DFT results

- wurtzite AlAs (P63mc), (10-10) surface, 7.0 Å film: r²SCAN calculated band gap 1.94 eV [lab value: bulk AlAs (zincblende, F-43m): band gap 2.15 eV (300 K, indirect)]
- titanium tantalum oxide (TiTa3O8) (No. 10): PET-OMat-S (machine-learned potential) volume 11.7 Å³/atom
- ordered SnTe0.25S1.25Se0.5, freestanding sheet: PBE (remark: doubtful: it includes the strain energy of another functional's geometry) formation energy -0.23 eV/atom
- Pt2CuAl6 (P-3m1), (10-10) surface, 10.8 Å film: PET-MAD-S 1.6 (machine-learned potential) surface energy 1.68 J/m2
- ordered Al0.5Ga0.5Sb (No. 115): PBE density 4.687 g/cm³, mean distance to the nearest neighbour 2.695 Å, lattice constant a 4.404 Å, lattice constant c 6.215 Å, mean distance from Ga to its 4 nearest neighbours 2.694 Å, mean distance from Al to its 4 nearest neighbours 2.696 Å
- zinc-blende cadmium(II) telluride (No. 216), (110) slab, d_slab = 9.3 Å: PW91 electron affinity 3.85 eV [lab value: CdTe (F-43m): electron affinity 4.28 eV (p-type)]
- R-phase BFO, Pb substitutional on Fe, 1 in every 6 substituted: PBE net spin moment of the cell 3.998 μB, largest spin moment on one atom 3.723 μB
- ScGe2SbSe5 (No. 156), Cl substitutional on Se (next to 3 Sc), x_Cl = 20%: r2SCAN+rVV10 lattice constant a 3.717 Å, lattice constant c 19.41 Å, mean distance from the doped site to its 3 nearest neighbours 2.643 Å
- lithium borocarbide (No. 194), (11-20) slab, d_slab = 8.2 Å: PBE surface energy 2.73 J/m2
- Si5C, (11-20) surface slab, around 7 Å thick, {110} surface in the parent cubic setting, substitutional Sn on the outermost Si sites: PBE+D3 density of states within about 0.2 eV of the Fermi level 0.219 states/eV per atom
- 1T-CrTe2 (P-3m1), sheet, 3 layers: HSE06 magnetic moment 0.86 μB/atom
- ordered W0.5Mo0.5SeTe (No. 156): rev-vdW-DF2 lattice constant a 3.418 Å, lattice constant c 13.54 Å
- TaWS2Se2 (P-6m2), neutral S vacancy, 24-atom cell: PBEsol density of states within about 0.4 eV of the Fermi level 0.450 states/eV per atom
- WZrSb2Cl2 (No. 187), neutral F interstitial, 24 atoms per supercell, pure elements as reference: rev-vdW-DF2 formation energy -2.63 eV
- gallium aluminum phosphide (Ga2AlP3) (No. 156), (11-20) slab, d_slab = 5.8 Å: PBE ionization potential 5.53 eV
- tetragonal iron monotelluride (No. 129): rev-vdW-DF2 volume 21.2 Å³/atom [lab value: FeTe (P63/mmc): volume 17.67 Å³/atom (diffraction)]
- barium cadmium phosphide (BaCd2P2) (No. 164), Sn substitutional on P, 1 in every 12 substituted: r2SCAN+rVV10 substitution energy 1.89 eV
- ordered Sn0.5Ge0.5Se0.5Te0.5 (No. 6), freestanding sheet, 2-layer slab: LDA (remark: doubtful) electron affinity 3.70 eV
- LiInSe2 (Pna21), (010) surface, 12.6 Å film: PBEsol surface energy 0.40 J/m2
- SiGe (Pm), P substituting for Si (site 4 of 4), 1 in 16: MACE-MPA-0 (machine-learned potential) substitution energy -0.08 eV
- BiSbBr6 (No. 146), freestanding sheet, 3-layer slab: PET-OMAD-S+D3(BJ) (machine-learned potential) cleavage energy 0.30 J/m2
- titanium(II) sulfide (No. 187), (11-20) slab, d_slab = 9.7 Å: PET-OMat-S (machine-learned potential) surface energy 1.43 J/m2
- rutile stannic oxide, neutral O vacancy, simulation box of 24 atoms: HSE06@PBE calculated widest gap near the Fermi level 1.777 eV, calculated gap between filled and empty levels 1.777 eV [lab value: SnO2 (P42/mnm): band gap 3.6 eV (n-type)]
- InCu3O2 (R-3m), Ni substituting for Cu, 1 in 12: PBEsol density of states within about 0.4 eV of the Fermi level 0.215 states/eV per atom